r²SCAN+rVV10, harmonic gives Ir8As8Te3Se5 [#146] a min ω_opt(Γ) (r2SCAN, < 0 if imaginary) of 112 1/cm, a max. phonon frequency at q = 0 (r2SCAN, without NAC) of 281 1/cm, a DFT (r2SCAN) frequency of the lowest-lying period-doubling lattice mode (imaginary taken as negative) of 73 1/cm, a largest imaginary phonon frequency (r2SCAN, given as negative, 0 if none) of 0 1/cm, a maximum phonon frequency (r2SCAN) of 282 1/cm and a mode-averaged phonon frequency ω_avg from the r2SCAN meta-GGA of 193 1/cm.

r²SCAN+rVV10, harmonic gives Ca2Ru2Al2B [#139] a min ω_opt(Γ) (r2SCAN, < 0 if imaginary) of 128 1/cm, a max. phonon frequency at q = 0 (r2SCAN, without NAC) of 557 1/cm, a DFT (r2SCAN) frequency of the lowest-lying period-doubling lattice mode (imaginary taken as negative) of 46 1/cm, a largest imaginary phonon frequency (r2SCAN, given as negative, 0 if none) of 0 1/cm, a maximum phonon frequency (r2SCAN) of 701 1/cm and a mode-averaged phonon frequency ω_avg from the r2SCAN meta-GGA of 252 1/cm.

r²SCAN, harmonic gives BeGe20Si10N40 [#6] a min ω_opt(Γ) (r2SCAN, < 0 if imaginary) of 96 1/cm, a max. phonon frequency at q = 0 (r2SCAN, without NAC) of 1051 1/cm, a DFT (r2SCAN) frequency of the lowest-lying period-doubling lattice mode (imaginary taken as negative) of 47 1/cm, a largest imaginary phonon frequency (r2SCAN, given as negative, 0 if none) of 0 1/cm, a maximum phonon frequency (r2SCAN) of 1078 1/cm and a mode-averaged phonon frequency ω_avg from the r2SCAN meta-GGA of 522 1/cm.

r²SCAN, harmonic predicts that Li11Ti5O16 [#2] has a min ω_opt(Γ) (r2SCAN, < 0 if imaginary) of -345 1/cm, a max. phonon frequency at q = 0 (r2SCAN, without NAC) of 726 1/cm, a DFT (r2SCAN) frequency of the lowest-lying period-doubling lattice mode (imaginary taken as negative) of -345 1/cm, a largest imaginary phonon frequency (r2SCAN, given as negative, 0 if none) of -345 1/cm and a maximum phonon frequency (r2SCAN) of 788 1/cm.

r²SCAN+rVV10, harmonic predicts that AgCo2Se4 [#12] has a min ω_opt(Γ) (r2SCAN, < 0 if imaginary) of 37 1/cm, a max. phonon frequency at q = 0 (r2SCAN, without NAC) of 295 1/cm, a DFT (r2SCAN) frequency of the lowest-lying period-doubling lattice mode (imaginary taken as negative) of 21 1/cm, a largest imaginary phonon frequency (r2SCAN, given as negative, 0 if none) of 0 1/cm, a maximum phonon frequency (r2SCAN) of 303 1/cm and a mode-averaged phonon frequency ω_avg from the r2SCAN meta-GGA of 179 1/cm.

r²SCAN+rVV10, harmonic gives MoSeCl [#216] a min ω_opt(Γ) (r2SCAN, < 0 if imaginary) of 79 1/cm, a max. phonon frequency at q = 0 (r2SCAN, without NAC) of 359 1/cm, a DFT (r2SCAN) frequency of the lowest-lying period-doubling lattice mode (imaginary taken as negative) of 59 1/cm, a largest imaginary phonon frequency (r2SCAN, given as negative, 0 if none) of 0 1/cm, a maximum phonon frequency (r2SCAN) of 365 1/cm and a mode-averaged phonon frequency ω_avg from the r2SCAN meta-GGA of 209 1/cm.

r²SCAN, harmonic gives InBr (indium monobromide) [#225] a min ω_opt(Γ) (r2SCAN, < 0 if imaginary) of 44 1/cm, a max. phonon frequency at q = 0 (r2SCAN, without NAC) of 44 1/cm, a DFT (r2SCAN) frequency of the lowest-lying period-doubling lattice mode (imaginary taken as negative) of -48 1/cm, a largest imaginary phonon frequency (r2SCAN, given as negative, 0 if none) of -48 1/cm and a maximum phonon frequency (r2SCAN) of 114 1/cm.

r²SCAN, harmonic gives Ta2C (ditantalum carbide) [#186] a min ω_opt(Γ) (r2SCAN, < 0 if imaginary) of 35 1/cm, a max. phonon frequency at q = 0 (r2SCAN, without NAC) of 663 1/cm, a DFT (r2SCAN) frequency of the lowest-lying period-doubling lattice mode (imaginary taken as negative) of 21 1/cm, a largest imaginary phonon frequency (r2SCAN, given as negative, 0 if none) of 0 1/cm, a maximum phonon frequency (r2SCAN) of 687 1/cm and a mode-averaged phonon frequency ω_avg from the r2SCAN meta-GGA of 318 1/cm.

r²SCAN+rVV10, harmonic gives YCd2AsSe2 [#164] a min ω_opt(Γ) (r2SCAN, < 0 if imaginary) of 15 1/cm, a max. phonon frequency at q = 0 (r2SCAN, without NAC) of 221 1/cm, a DFT (r2SCAN) frequency of the lowest-lying period-doubling lattice mode (imaginary taken as negative) of 12 1/cm, a largest imaginary phonon frequency (r2SCAN, given as negative, 0 if none) of 0 1/cm, a maximum phonon frequency (r2SCAN) of 247 1/cm and a mode-averaged phonon frequency ω_avg from the r2SCAN meta-GGA of 121 1/cm.

r²SCAN, harmonic predicts that Ti2TaP6TeO24 [#146] has a min ω_opt(Γ) (r2SCAN, < 0 if imaginary) of 61 1/cm, a max. phonon frequency at q = 0 (r2SCAN, without NAC) of 1293 1/cm, a DFT (r2SCAN) frequency of the lowest-lying period-doubling lattice mode (imaginary taken as negative) of 39 1/cm, a largest imaginary phonon frequency (r2SCAN, given as negative, 0 if none) of 0 1/cm, a maximum phonon frequency (r2SCAN) of 1297 1/cm and a mode-averaged phonon frequency ω_avg from the r2SCAN meta-GGA of 500 1/cm.

r²SCAN, harmonic predicts that Al2TeO6 [#62] has a min ω_opt(Γ) (r2SCAN, < 0 if imaginary) of 139 1/cm, a max. phonon frequency at q = 0 (r2SCAN, without NAC) of 843 1/cm, a DFT (r2SCAN) frequency of the lowest-lying period-doubling lattice mode (imaginary taken as negative) of 83 1/cm, a largest imaginary phonon frequency (r2SCAN, given as negative, 0 if none) of 0 1/cm, a maximum phonon frequency (r2SCAN) of 862 1/cm and a mode-averaged phonon frequency ω_avg from the r2SCAN meta-GGA of 476 1/cm.

r²SCAN, harmonic predicts that CuHgBeAlTe4 [I-4] has a min ω_opt(Γ) (r2SCAN, < 0 if imaginary) of 48 1/cm, a max. phonon frequency at q = 0 (r2SCAN, without NAC) of 426 1/cm, a DFT (r2SCAN) frequency of the lowest-lying period-doubling lattice mode (imaginary taken as negative) of 31 1/cm, a largest imaginary phonon frequency (r2SCAN, given as negative, 0 if none) of 0 1/cm, a maximum phonon frequency (r2SCAN) of 437 1/cm and a mode-averaged phonon frequency ω_avg from the r2SCAN meta-GGA of 162 1/cm.

r²SCAN, harmonic predicts that Sc15VRu8OsPt7 [#8] (element: V) has a min ω_opt(Γ) (r2SCAN, < 0 if imaginary) of 80 1/cm, a max. phonon frequency at q = 0 (r2SCAN, without NAC) of 339 1/cm, a DFT (r2SCAN) frequency of the lowest-lying period-doubling lattice mode (imaginary taken as negative) of 46 1/cm, a largest imaginary phonon frequency (r2SCAN, given as negative, 0 if none) of 0 1/cm, a maximum phonon frequency (r2SCAN) of 341 1/cm and a mode-averaged phonon frequency ω_avg from the r2SCAN meta-GGA of 180 1/cm.

r²SCAN+rVV10, harmonic predicts that Li4Sn [I4/m] has a min ω_opt(Γ) (r2SCAN, < 0 if imaginary) of 178 1/cm, a max. phonon frequency at q = 0 (r2SCAN, without NAC) of 384 1/cm, a DFT (r2SCAN) frequency of the lowest-lying period-doubling lattice mode (imaginary taken as negative) of 34 1/cm, a largest imaginary phonon frequency (r2SCAN, given as negative, 0 if none) of 0 1/cm, a maximum phonon frequency (r2SCAN) of 396 1/cm and a mode-averaged phonon frequency ω_avg from the r2SCAN meta-GGA of 243 1/cm.

r²SCAN, harmonic predicts that TiV2O7 [#5] has a min ω_opt(Γ) (r2SCAN, < 0 if imaginary) of 104 1/cm, a max. phonon frequency at q = 0 (r2SCAN, without NAC) of 979 1/cm, a DFT (r2SCAN) frequency of the lowest-lying period-doubling lattice mode (imaginary taken as negative) of 50 1/cm, a largest imaginary phonon frequency (r2SCAN, given as negative, 0 if none) of 0 1/cm, a maximum phonon frequency (r2SCAN) of 1021 1/cm and a mode-averaged phonon frequency ω_avg from the r2SCAN meta-GGA of 406 1/cm.

r²SCAN+rVV10, harmonic predicts that Ag5Bi4S9 [#139] has a min ω_opt(Γ) (r2SCAN, < 0 if imaginary) of -14 1/cm, a max. phonon frequency at q = 0 (r2SCAN, without NAC) of 255 1/cm, a DFT (r2SCAN) frequency of the lowest-lying period-doubling lattice mode (imaginary taken as negative) of -65 1/cm, a largest imaginary phonon frequency (r2SCAN, given as negative, 0 if none) of -65 1/cm and a maximum phonon frequency (r2SCAN) of 296 1/cm.

r²SCAN, harmonic predicts that Ba2PdSi [#11] has a min ω_opt(Γ) (r2SCAN, < 0 if imaginary) of 32 1/cm, a max. phonon frequency at q = 0 (r2SCAN, without NAC) of 278 1/cm, a DFT (r2SCAN) frequency of the lowest-lying period-doubling lattice mode (imaginary taken as negative) of 12 1/cm, a largest imaginary phonon frequency (r2SCAN, given as negative, 0 if none) of 0 1/cm, a maximum phonon frequency (r2SCAN) of 295 1/cm and a mode-averaged phonon frequency ω_avg from the r2SCAN meta-GGA of 109 1/cm.

r²SCAN, harmonic predicts that Y3W2SbO12 [#3] has a min ω_opt(Γ) (r2SCAN, < 0 if imaginary) of 37 1/cm, a max. phonon frequency at q = 0 (r2SCAN, without NAC) of 850 1/cm, a DFT (r2SCAN) frequency of the lowest-lying period-doubling lattice mode (imaginary taken as negative) of 22 1/cm, a largest imaginary phonon frequency (r2SCAN, given as negative, 0 if none) of 0 1/cm, a maximum phonon frequency (r2SCAN) of 858 1/cm and a mode-averaged phonon frequency ω_avg from the r2SCAN meta-GGA of 351 1/cm.

r²SCAN, harmonic gives IrGe2 [#225] a min ω_opt(Γ) (r2SCAN, < 0 if imaginary) of 165 1/cm, a max. phonon frequency at q = 0 (r2SCAN, without NAC) of 169 1/cm, a DFT (r2SCAN) frequency of the lowest-lying period-doubling lattice mode (imaginary taken as negative) of 50 1/cm, a largest imaginary phonon frequency (r2SCAN, given as negative, 0 if none) of 0 1/cm, a maximum phonon frequency (r2SCAN) of 219 1/cm and a mode-averaged phonon frequency ω_avg from the r2SCAN meta-GGA of 141 1/cm.

r²SCAN, harmonic gives Ba2ZrTaO6 [Fm-3m] a min ω_opt(Γ) (r2SCAN, < 0 if imaginary) of 111 1/cm, a max. phonon frequency at q = 0 (r2SCAN, without NAC) of 752 1/cm, a DFT (r2SCAN) frequency of the lowest-lying period-doubling lattice mode (imaginary taken as negative) of 87 1/cm, a largest imaginary phonon frequency (r2SCAN, given as negative, 0 if none) of 0 1/cm, a maximum phonon frequency (r2SCAN) of 752 1/cm and a mode-averaged phonon frequency ω_avg from the r2SCAN meta-GGA of 293 1/cm.

r²SCAN+rVV10, harmonic gives Ag3VS4 [#121] a min ω_opt(Γ) (r2SCAN, < 0 if imaginary) of 16 1/cm, a max. phonon frequency at q = 0 (r2SCAN, without NAC) of 445 1/cm, a DFT (r2SCAN) frequency of the lowest-lying period-doubling lattice mode (imaginary taken as negative) of 3 1/cm, a largest imaginary phonon frequency (r2SCAN, given as negative, 0 if none) of 0 1/cm, a maximum phonon frequency (r2SCAN) of 481 1/cm and a mode-averaged phonon frequency ω_avg from the r2SCAN meta-GGA of 184 1/cm.

r²SCAN, harmonic predicts that NbGe2 (niobium digermanide) [#180] has a min ω_opt(Γ) (r2SCAN, < 0 if imaginary) of 104 1/cm, a max. phonon frequency at q = 0 (r2SCAN, without NAC) of 260 1/cm, a DFT (r2SCAN) frequency of the lowest-lying period-doubling lattice mode (imaginary taken as negative) of 71 1/cm, a largest imaginary phonon frequency (r2SCAN, given as negative, 0 if none) of 0 1/cm, a maximum phonon frequency (r2SCAN) of 273 1/cm and a mode-averaged phonon frequency ω_avg from the r2SCAN meta-GGA of 178 1/cm.

r²SCAN+rVV10, harmonic predicts that TaNi5Te2 [#139] has a min ω_opt(Γ) (r2SCAN, < 0 if imaginary) of 78 1/cm, a max. phonon frequency at q = 0 (r2SCAN, without NAC) of 275 1/cm, a DFT (r2SCAN) frequency of the lowest-lying period-doubling lattice mode (imaginary taken as negative) of 26 1/cm, a largest imaginary phonon frequency (r2SCAN, given as negative, 0 if none) of 0 1/cm, a maximum phonon frequency (r2SCAN) of 292 1/cm and a mode-averaged phonon frequency ω_avg from the r2SCAN meta-GGA of 176 1/cm.

r²SCAN, harmonic predicts that YIr3B [#221] has a min ω_opt(Γ) (r2SCAN, < 0 if imaginary) of 83 1/cm, a max. phonon frequency at q = 0 (r2SCAN, without NAC) of 565 1/cm, a DFT (r2SCAN) frequency of the lowest-lying period-doubling lattice mode (imaginary taken as negative) of 73 1/cm, a largest imaginary phonon frequency (r2SCAN, given as negative, 0 if none) of 0 1/cm, a maximum phonon frequency (r2SCAN) of 714 1/cm and a mode-averaged phonon frequency ω_avg from the r2SCAN meta-GGA of 230 1/cm.

r²SCAN, harmonic gives AgMoO3 [#221] a min ω_opt(Γ) (r2SCAN, < 0 if imaginary) of 96 1/cm, a max. phonon frequency at q = 0 (r2SCAN, without NAC) of 577 1/cm, a DFT (r2SCAN) frequency of the lowest-lying period-doubling lattice mode (imaginary taken as negative) of -96 1/cm, a largest imaginary phonon frequency (r2SCAN, given as negative, 0 if none) of -96 1/cm and a maximum phonon frequency (r2SCAN) of 828 1/cm.

r²SCAN, harmonic predicts that Zr14N19 [#12] has a min ω_opt(Γ) (r2SCAN, < 0 if imaginary) of 48 1/cm, a max. phonon frequency at q = 0 (r2SCAN, without NAC) of 731 1/cm, a DFT (r2SCAN) frequency of the lowest-lying period-doubling lattice mode (imaginary taken as negative) of 25 1/cm, a largest imaginary phonon frequency (r2SCAN, given as negative, 0 if none) of 0 1/cm, a maximum phonon frequency (r2SCAN) of 737 1/cm and a mode-averaged phonon frequency ω_avg from the r2SCAN meta-GGA of 365 1/cm.

r²SCAN, harmonic gives Y2WO6 (yttrium oxytungstate) [#136] a min ω_opt(Γ) (r2SCAN, < 0 if imaginary) of 71 1/cm, a max. phonon frequency at q = 0 (r2SCAN, without NAC) of 842 1/cm, a DFT (r2SCAN) frequency of the lowest-lying period-doubling lattice mode (imaginary taken as negative) of 22 1/cm, a largest imaginary phonon frequency (r2SCAN, given as negative, 0 if none) of 0 1/cm, a maximum phonon frequency (r2SCAN) of 842 1/cm and a mode-averaged phonon frequency ω_avg from the r2SCAN meta-GGA of 346 1/cm.

Experiment gives Mg2TiO4 (alloy, Fd-3m) a highest zone-centre phonon of 728 cm⁻¹ (Raman spectroscopy). r²SCAN, harmonic predicts that normal spinel dimagnesium titanate [#227] has a min ω_opt(Γ) (r2SCAN, < 0 if imaginary) of 208 1/cm, a max. phonon frequency at q = 0 (r2SCAN, without NAC) of 781 1/cm, a DFT (r2SCAN) frequency of the lowest-lying period-doubling lattice mode (imaginary taken as negative) of 148 1/cm, a largest imaginary phonon frequency (r2SCAN, given as negative, 0 if none) of 0 1/cm, a maximum phonon frequency (r2SCAN) of 833 1/cm and a mode-averaged phonon frequency ω_avg from the r2SCAN meta-GGA of 410 1/cm.

r²SCAN, harmonic predicts that Tb4Ga13 [#229] has a min ω_opt(Γ) (r2SCAN, < 0 if imaginary) of 42 1/cm, a max. phonon frequency at q = 0 (r2SCAN, without NAC) of 186 1/cm, a DFT (r2SCAN) frequency of the lowest-lying period-doubling lattice mode (imaginary taken as negative) of 34 1/cm, a largest imaginary phonon frequency (r2SCAN, given as negative, 0 if none) of 0 1/cm, a maximum phonon frequency (r2SCAN) of 186 1/cm and a mode-averaged phonon frequency ω_avg from the r2SCAN meta-GGA of 120 1/cm.

r²SCAN, harmonic predicts that CsPt2Sn [#194] has a min ω_opt(Γ) (r2SCAN, < 0 if imaginary) of 14 1/cm, a max. phonon frequency at q = 0 (r2SCAN, without NAC) of 191 1/cm, a DFT (r2SCAN) frequency of the lowest-lying period-doubling lattice mode (imaginary taken as negative) of 9 1/cm, a largest imaginary phonon frequency (r2SCAN, given as negative, 0 if none) of 0 1/cm, a maximum phonon frequency (r2SCAN) of 209 1/cm and a mode-averaged phonon frequency ω_avg from the r2SCAN meta-GGA of 89 1/cm.

r²SCAN, harmonic predicts that RbKHf4Sb4ON [#123] has a min ω_opt(Γ) (r2SCAN, < 0 if imaginary) of -26 1/cm, a max. phonon frequency at q = 0 (r2SCAN, without NAC) of 563 1/cm, a DFT (r2SCAN) frequency of the lowest-lying period-doubling lattice mode (imaginary taken as negative) of -25 1/cm, a largest imaginary phonon frequency (r2SCAN, given as negative, 0 if none) of -26 1/cm and a maximum phonon frequency (r2SCAN) of 578 1/cm.

r²SCAN, harmonic gives ZnIn6Al2SnN10 [#1] a min ω_opt(Γ) (r2SCAN, < 0 if imaginary) of 94 1/cm, a max. phonon frequency at q = 0 (r2SCAN, without NAC) of 687 1/cm, a DFT (r2SCAN) frequency of the lowest-lying period-doubling lattice mode (imaginary taken as negative) of 59 1/cm, a largest imaginary phonon frequency (r2SCAN, given as negative, 0 if none) of 0 1/cm, a maximum phonon frequency (r2SCAN) of 724 1/cm and a mode-averaged phonon frequency ω_avg from the r2SCAN meta-GGA of 375 1/cm.